HSE06 hybrid DFT predicts that Sc₂MoAl₃ [No. 166] has a DOS within ~0.4 eV of EF of 0.528 states/eV per atom.
DFT (PBEsol) gives TiCo₂Al₂ [No. 107] a bulk modulus K of 166 GPa.
r2SCAN+rVV10 predicts that a neutral V(O) center (site 1 of 2) in Mg₂FeTaO₆ [No. 146] (40-atom cell) (remark: not the ground state) has a net μ_spin per cell of 18 μ_B and a largest local spin magnetic moment μ_spin of 3.921 μ_B.
BEEF-vdW predicts that MnCu4S5 [I-4] has a net magnetic moment μ of 0.11 μB per atom.
r2SCAN meta-GGA predicts that the (10-10) Ni₂Sn surface [No. 194] (11.0 Å film) has a DOS within ~0.2 eV of EF of 0.691 states/eV per atom.
HSE06 hybrid DFT predicts that the (100) HfCu₄Zn₄ surface [No. 139] (12.6 Å film) (remark: doubtful: it includes the strain energy of another functional's geometry) has a surface energy γ of 1.44 J/m².
rev-vdW-DF2 predicts that Ca2Pt2SiGe [P21] (remark: doubtful: it includes the strain energy of another functional's geometry) has a formation enthalpy of -0.91 eV atom⁻¹.
DFT (PBEsol) gives the (110) surface of Zr4TiC5 [I4/mmm] (6.9 Å film) a DOS within ~0.2 eV of EF of 0.206 states/eV per atom.
PET-OMat-S (machine-learned potential) gives Al3Ga3S6TeSe2 [Cm] a Hill shear modulus of 21.28 GPa, a Young's modulus E in the Hill approximation of 51.16 GPa, a maximum zone-centre vibrational frequency of the computational cell of 413.5 cm^-1, an excess enthalpy over a mechanical mixture of Cm AlGaS₂Se and Cm AlGaS₂Te of 2.1 meV/atom, a polycrystalline Poisson's ratio ν (Hill average) of 0.202 and a polycrystalline P-wave velocity of 4.041 km s⁻¹.
DFT-LDA gives the (101) surface of Ba5CaMg4 [P4/mmm] (8.4 Å film) an electron work function of 1.30 eV.
HSE06 hybrid DFT gives an O(N) center (next to 3 Hf and 3 Sc) in Sc₄Hf₃TaN₈ [No. 166] (1 in 16) a ΔE_sub of -1.36 eV.
HSE06 hybrid DFT gives Ba₂SrAg [No. 62] a DOS within ~0.4 eV of EF of 1.018 states/eV per atom.
HISS predicts that a neutral S(Se) center (site 1 of 3) in Ge₂SSe [No. 156] (48-atom cell) has a theoretical maximum gap around the Fermi energy of 0.499 eV and a theoretical energy gap between occupied and unoccupied states of 0.499 eV. In experiments on undoped Ge2SSe (alloy, Pnma), the band gap is 1.28 eV (optical absorption).
HSE06 hybrid DFT gives the (010) Ti₄W surface [No. 11] (4.6 Å film) a DOS within ~0.2 eV of EF of 1.062 states/eV per atom.
DFT (PBEsol) gives the (001) Cu₂ZrS₃ surface [No. 12] (6.4 Å film) a theoretical Eg of 0.36 eV.
r2SCAN meta-GGA predicts that the (110) Ti₂V₂Mn surface [No. 139] (4.3 Å film) (remark: doubtful) has an electron work function of 4.38 eV.
DFT (PBEsol) predicts that a Si(Bi) center in SrBi₂Al₂O₇ [No. 155] (1 in 8) has a net μ_spin per cell of 1 μ_B and a largest local spin magnetic moment μ_spin of 0.103 μ_B.
DFT-LDA predicts that the (110) BaGeAs₂ surface [No. 122] (7.9 Å film) (remark: doubtful: the result may owe much to the strain of another method's geometry) has a VBM depth below vacuum of 4.00 eV.
r2SCAN meta-GGA predicts that a Ge(Sn) center in hexagonal Ti₃Sn (1 in 6) has a DOS within ~0.4 eV of EF of 1.071 states/eV per atom.
r2SCAN meta-GGA gives a Ti(Ta) center (site 3 of 3) in ZrTa₅Al₂C₄ [No. 164] (1 in 20) a ΔE_sub of -0.87 eV.
MACE-MPA-0+D3(BJ) (machine-learned potential) predicts that Mg₂Cd₂Se₃Te [No. 160] has a bulk modulus K of 44 GPa.
r2SCAN meta-GGA predicts that a Ru(Si) center in hexagonal YSi₂ (1 in 16) has a cell parameter a of 4.061 Å, a lattice parameter c of 4.007 Å, an average bond length at the dopant site (3 nearest neighbors) of 2.276 Å and a change in cell volume per atom of -0.261 %.
HSE06 hybrid DFT predicts that Mo₃Co₃Al₂ [No. 155] has a DOS within ~0.4 eV of EF of 0.622 states/eV per atom.
HSE06 hybrid DFT predicts that a neutral V(Hg) center in Be₂CdHgTe₄ [No. 82] (40-atom cell) (remark: doubtful: the k-mesh, or the interpolation on it, may be too coarse) has a theoretical maximum gap around the Fermi energy of 1.937 eV.